First-principles data

IrO₅Sr₃ (C2/c); DFT (r2SCAN); mean atomic volume: 15 A^3/atom
AlOs₂Ta (P4/mmm); DFT (r2SCAN); E_form: -0.6 eV per atom
Bi₈Ni₁₂O₃₇ (P23); DFT (r2SCAN); calculated bandgap energy: 0.0 eV
(010) Be₄N₄Si surface (Pmm2); DFT (r2SCAN); surface energy per unit area: 1.4 J m-2
Ag₃Bi₃GaSc (P3m1); r2SCAN+rVV10; net magnetization: 0.0 μ_B/atom
DyNiO₄Pt (P1̄); r2SCAN+U; density: 10.11 g/cm3; formation energy ΔEcp relative to the most competing phases: 107 meV/atom; total density of states (TDOS) at EF: 0.09 per eV per atom
Be₄CuO₅ (P4̄m2); r2SCAN+U; density: 3.94 g/cm3; formation energy ΔEcp relative to the most competing phases: 23 meV/atom
AgF₇Sr₂ (C2/c); DFT (r2SCAN); calculated direct gap Eg^dir: 0.62 eV
N₆NbTaZr₄ (Pm); the RPA on the bulk modulus (on r2SCAN's orbitals); RPA bulk modulus: 288 GPa
S₂ScSe₆Ti₃ (P3̄m1); r2SCAN+rVV10; shear modulus μ: 22 GPa; elastic modulus: 57 GPa
Sb4Te3 (P-3m1); r2SCAN+rVV10; density: 6.41 g/cm3; formation energy ΔEcp relative to the most competing phases: 3 meV/atom; atomization energy per atom: 2.76 eV per atom; total density of states (TDOS) at EF: 0.04 per eV per atom
BaMoO₆Sn (Pna2₁); DFT (r2SCAN); mean atomic volume: 14 A^3/atom
Br₆Cs₂ErIn (P2₁/c); hybrid DFT (HSE06) (remark: 4f levels left out); calculated direct gap Eg^dir: 3.84 eV; calculated energy gap including spin-orbit interaction: 3.70 eV
In (Cmcm); DFT (r2SCAN); mean atomic volume: 27 A^3/atom [expt.: In (I4/mmm): volume = 25.49 Å³/atom (diffraction)]
CoMnSe₃ (C2/m); r2SCAN+rVV10; density: 6.30 g/cm3; formation energy ΔEcp relative to the most competing phases: 74 meV/atom; atomization energy per atom: 3.83 eV per atom; total density of states (TDOS) at EF: 0.24 per eV per atom
BaK₂Te₂ (P4/nmm); r2SCAN+rVV10; net magnetization: 0.0 μ_B/atom
LuCo2Tl (Pmma); DFT (PBEsol); K0: 100 GPa
Li2CdGe (P-3m1); DFT (r2SCAN); shear modulus μ: 30 GPa; elastic modulus: 73 GPa
GaPd₆Sb₂ (P6̄2m); DFT (r2SCAN); net magnetization: 0.0 μ_B/atom
IrO₅Sb₂ (C2/c); r2SCAN+rVV10; net magnetization: 0.0 μ_B/atom
Ge₃K₂LiRbSi (Pnma); hybrid DFT (HSE06); calculated bandgap energy: 1.9 eV
Ba₂O₆RuTa (Fm3̄m); DFT (r2SCAN); max. atomic moment: 0.62 Bohr magnetons; magnetic polarization J: 0.09 T; magnetic energy difference ΔE = E_other − EFM (lowest-energy other order): 40 meV per magnetic atom
Al₅Be₂₀Mn₃Ni₂ (R3m); DFT (r2SCAN); net magnetization: 0.0 μ_B/atom
Fr₅InTe₄ (C2); r2SCAN+rVV10; net magnetization: 0.0 μ_B/atom